{"compound": "O4-type LiCoO2", "system": "element: Co", "method": "PBEsol+U+V (U and V by linear response)", "PBEsol+U+V max. site moment [μ_B]": 0.00}
{"compound": "fluorite-type MgF2", "space_group": "Fm-3m", "method": "HSE06", "ε(0)": 10.7, "expt.": "MgF2 (phase not stated): static permittivity = 5.5 (radar frequency)"}
{"compound": "PtB", "space_group": "R-3m", "method": "r2SCAN", "density [g/cm³]": 14.69, "decomposition energy (negative if stable) [meV atom⁻¹]": 13, "cohesive energy per atom [eV/atom]": 6.14, "density of states at the Fermi level [per eV per atom]": 0.19, "expt.": "PtB (hexagonal, P63/mmc): density = 17.25 g/cm³ (theoretical density from lattice)"}
{"compound": "Li5Mg3Pd5Ge5 (lithium magnesium palladium germanide)", "space_group": "R3m", "method": "r2SCAN", "volume per atom [Å³/atom]": 15.5}
{"compound": "TiO(SeO3)", "space_group": "P21/c", "method": "HSE06", "calculated smallest valence-to-conduction band separation at the same k-point [eV]": 4.25, "density [g/cm³]": 4.03, "decomposition energy (negative if stable) [meV atom⁻¹]": 81}
{"compound": "Ni3Si6As2P7", "space_group": "Imm2", "method": "PBEsol, quasi-harmonic to first order", "mean linear thermal expansivity at room temperature calculated with the PBEsol functional [×10⁻⁶ K⁻¹]": 2.8, "average linear thermal expansion coefficient from 300 to 1000 K calculated with PBEsol [×10⁻⁶ K⁻¹]": 4.0, "average Grüneisen parameter at room temperature (PBEsol)": 0.45, "(∂P/∂T)_V at room temperature from PBEsol [MPa/K]": 0.90}
{"compound": "(BrCl)2(BrF3)", "space_group": "P1", "method": "r2SCAN+rVV10 with independent particles and HSE06's gap, at 589 nm", "birefringence at 589 nm (if below the direct band gap)": 0.954, "real part of the refractive index at 589 nm (provided the direct gap exceeds the photon energy)": 2.08}
{"compound": "CdSnF6 (cadmium tin fluoride)", "space_group": "R-3", "system": "temperature: 300", "method": "Boltzmann equation in PET-MAD, on a structure that the potential relaxed and DFT didn't", "coherence fraction κ_C/κ_L at room temperature (MLIP, BTE) [%]": 13, "MLIP-BTE ratio of four-phonon to total scattering for heat-conducting modes at room temperature [%]": 24, "mean free path above which phonons carry half of the heat at room temperature (Boltzmann transport, machine-learned potential) [nm]": 11.0}
{"compound": "Dy4Ge3S12", "space_group": "R3c", "method": "r2SCAN", "remark": "4f levels left out", "calculated smallest valence-to-conduction band separation at the same k-point [eV]": 2.42}
{"compound": "NaLiV2O6 (sodium lithium vanadium oxide)", "space_group": "R3", "method": "G₀W₀@r2SCAN", "calculated direct QP gap (G₀W₀+SOC) [eV]": 4.24, "calculated E_g,dir − E_g (G0W0+SOC) [eV]": 0.27}
{"compound": "LiNi2Al4 intermetallic", "space_group": "I41/amd", "method": "r2SCAN", "volume per atom [Å³/atom]": 13.5}
{"compound": "BiSeCl", "space_group": "C2/m", "method": "r2SCAN", "ε_∞": 6.56}
{"compound": "cubic perovskite CsCaF3", "space_group": "Pm-3m", "method": "HSE06", "calculated smallest valence-to-conduction band separation at the same k-point [eV]": 9.24}
{"compound": "NaLiBeF4", "space_group": "R-3", "system": "temperature: 300", "method": "Boltzmann equation in r2SCAN", "⟨Γ/ω⟩ (phonon BTE, r2SCAN, 300 K) [%]": 8.2}
{"compound": "TlPO3", "space_group": "P-421c", "method": "r2SCAN+rVV10", "formation energy from the elements [eV/atom]": -2.01}
{"compound": "LaCoGeH", "space_group": "P4/nmm", "method": "PBEsol", "volume per atom [Å³/atom]": 15.7}
{"compound": "Hg2SiSBr3", "space_group": "P-1", "method": "r2SCAN+rVV10", "density [g/cm³]": 5.67, "decomposition energy (negative if stable) [meV atom⁻¹]": 57, "cohesive energy per atom [eV/atom]": 2.54}
{"compound": "Zr3V2Ge3B", "space_group": "P63/mcm", "method": "a learned potential, quasi-harmonic to first order, on a structure that the potential relaxed and DFT didn't", "axial thermal expansivity (1/c)(dc/dT) at room temperature from an ML potential [×10⁻⁶ K⁻¹]": 7.2}
{"compound": "Ag5Ge (silver germanide)", "space_group": "R32", "method": "PBEsol", "volume per atom [Å³/atom]": 16.7}
{"compound": "Be(OH)F", "space_group": "Cc", "method": "PBEsol", "formation energy from the elements [eV/atom]": -2.35}
{"compound": "K8Li6Be6GeF30", "space_group": "Pm-3", "method": "HSE06", "calculated smallest valence-to-conduction band separation at the same k-point [eV]": 8.50}
{"compound": "Na2AuAs (sodium gold arsenide)", "space_group": "Cmcm", "system": "gap: G0W0, wavelength: 589, thickness: 100", "method": "r2SCAN with independent particles and G0W0's gap, at long wavelengths", "static refractive index in the independent-particle approximation": 3.38, "long-wavelength birefringence in the independent-particle approximation": 1.487}
{"compound": "AuZn5 intermetallic", "space_group": "P-62m", "method": "r2SCAN", "formation energy from the elements [eV/atom]": -0.12}
{"compound": "Sr2OF2", "space_group": "P3m1", "method": "r2SCAN", "net spin moment [Bohr magnetons per atom]": 0.00}
{"compound": "trigonal Rb2GeF6", "method": "r2SCAN", "remark": "without LO-TO splitting", "maximum zone-center phonon frequency (no LO-TO splitting) [cm⁻¹]": 603}
{"compound": "LiBF4", "space_group": "I41/amd", "method": "r2SCAN", "density [g/cm³]": 2.72, "decomposition energy (negative if stable) [meV atom⁻¹]": 36, "cohesive energy per atom [eV/atom]": 5.02, "expt.": "LiBF4 (P3121): density = 1.967 g/cm³"}
{"compound": "hexagonal K2SiF6", "space_group": "P63mc", "method": "r2SCAN", "ε_∞": 1.91, "frequency of the lowest Γ-point optical mode [cm⁻¹]": 60, "highest phonon frequency at Γ with the non-analytical term correction [cm⁻¹]": 802, "mean wavenumber of the polar vibrational modes [cm⁻¹]": 132}
{"compound": "Hf2Ir2GeTe", "space_group": "P-4m2", "method": "PBE", "density [g/cm³]": 12.79, "decomposition energy (negative if stable) [meV atom⁻¹]": 50, "cohesive energy per atom [eV/atom]": 6.38, "density of states at the Fermi level [per eV per atom]": 0.00}
{"compound": "SrAu2Ge2 (strontium gold germanide)", "space_group": "P4/nmm", "method": "r2SCAN", "volume per atom [Å³/atom]": 21.5, "expt.": "SrAu2Ge2 (I4/mmm): volume = 21.05 Å³/atom (diffraction)"}
{"compound": "Zr2TaCN2", "space_group": "R3m", "method": "PBEsol, fully quasi-harmonic", "PBEsol orientation-averaged coefficient of linear thermal expansion α at room temperature in the full quasiharmonic approximation [×10⁻⁶ K⁻¹]": 5.5}
{"compound": "Cs3PO4", "space_group": "Imm2", "system": "gap: HSE06, wavelength: 589, thickness: 500", "method": "r2SCAN with independent particles and HSE06's gap, where absorption reaches 1 per μm", "E(α = 1 μm⁻¹) [eV]": 5.98}
{"compound": "K2PtBr4 (potassium platinum bromide)", "space_group": "P4/mmm", "method": "r2SCAN+rVV10", "remark": "without LO-TO splitting", "maximum zone-center phonon frequency (no LO-TO splitting) [cm⁻¹]": 228, "expt.": "highest zone-centre phonon = 232 cm⁻¹ (vibrational spectroscopy)"}